DFT results

Formula	Space group	Functional	Remark	Result	measured
triclinic Rh4NbV3O16	P1	Meep, on r2SCAN+U with the gap of HSE06	-	wire-grid ER (365 nm) 21.4 dB; optical transmittance of the wire grid at a wavelength of 365 nm 68 %	-
trigonal CaNb2O6 (calcium metaniobate)	P-3	r²SCAN	without LO-TO splitting	maximum zone-center phonon frequency (no LO-TO splitting) 775 cm^-1	CaNb2O6 (Pbcn): highest zone-centre phonon = 904 cm⁻¹ (powder, FT-Raman at room temperature)